{"compound": "FeTaO4", "space_group": "P2/c", "method": "r2SCAN+U+rVV10", "computed smallest direct gap [eV]": 2.92}
{"compound": "CsLaFe₁₂O₂₀", "space_group": "F23", "method": "HSE06", "computed smallest direct gap [eV]": 3.95, "mass density [g/cm3]": 4.05, "energy relative to competing phases [meV per atom]": 101}
{"compound": "Al₂ZrO₅", "space_group": "Pbam", "method": "HSE06", "computed smallest direct gap [eV]": 4.27, "computed band gap with SOC [eV]": 4.27}
{"compound": "Mg₂Zn₂NiO₅", "space_group": "R-3m", "method": "HSE06", "computed smallest direct gap [eV]": 3.77, "mass density [g/cm3]": 5.60, "energy relative to competing phases [meV per atom]": 67}
{"compound": "MnScN₂", "space_group": "P2₁/c", "method": "HSE06", "computed smallest direct gap [eV]": 1.25, "mass density [g/cm3]": 5.06}
{"compound": "Ca₂Fe₂TaN₅", "space_group": "P-42₁m", "method": "r²SCAN", "computed smallest direct gap [eV]": 0.22}
{"compound": "RbNbO₃", "space_group": "P4mm", "method": "HSE06", "computed smallest direct gap [eV]": 4.07}
{"compound": "MoSiO₅", "space_group": "P2₁", "method": "r2SCAN+rVV10", "computed smallest direct gap [eV]": 3.08}
{"compound": "MnO", "space_group": "P4₂/mnm", "method": "r2SCAN+U", "computed smallest direct gap [eV]": 1.16}
{"compound": "RaSnWO₆", "space_group": "P-1", "method": "r²SCAN", "computed smallest direct gap [eV]": 2.27}
{"compound": "AgF₂", "space_group": "I2₁2₁2₁", "lab value": "AgF2 (alpha-AgF2, Pbca): band gap 2.2 eV (ceramic, spectroscopic ellipsometry)", "method": "HSE06", "computed smallest direct gap [eV]": 2.75}
{"compound": "B₂O₂S", "space_group": "P1", "method": "r2SCAN+rVV10", "computed smallest direct gap [eV]": 4.69}
{"compound": "C₆H₂O₂N₄Se₉S₂", "space_group": "C2", "method": "HSE06+D3", "computed smallest direct gap [eV]": 2.25, "mass density [g/cm3]": 3.38, "energy relative to competing phases [meV per atom]": 277}
{"compound": "MgCN₂", "space_group": "Cmcm", "method": "HSE06", "computed smallest direct gap [eV]": 4.83}
{"compound": "Na₃Li₂Fe₃Zr₂Ti₂O₁₅", "space_group": "P321", "method": "HSE06", "computed smallest direct gap [eV]": 3.24}
{"compound": "La₂AlO₄", "space_group": "P-1", "method": "r²SCAN", "computed smallest direct gap [eV]": 2.54}
{"compound": "CrTeI", "space_group": "I4₁md", "method": "HSE06", "computed smallest direct gap [eV]": 1.39}
{"compound": "LiBC₇", "space_group": "Pnma", "method": "BEEF-vdW", "computed smallest direct gap [eV]": 0.36}
{"compound": "NaCaSb", "space_group": "F-43m", "method": "r2SCANh", "computed smallest direct gap [eV]": 2.71, "mass density [g/cm3]": 3.08, "energy relative to competing phases [meV per atom]": 6}
{"compound": "Pb₃SnTe₄", "space_group": "P4/mmm", "method": "HSE06", "computed smallest direct gap [eV]": 0.65}
{"compound": "NaAgFe₂S₄", "space_group": "Pc", "method": "HSE06", "computed smallest direct gap [eV]": 2.26}
{"compound": "Ba₃MoO₅", "space_group": "I4/mcm", "method": "r²SCAN", "computed smallest direct gap [eV]": 0.46}
{"compound": "H₂Si₂O₃", "space_group": "P321", "method": "HSE06", "computed smallest direct gap [eV]": 8.58}
{"compound": "NbSiO4", "space_group": "P1", "system": "no spin", "method": "r²SCAN", "computed smallest direct gap [eV]": 0.79}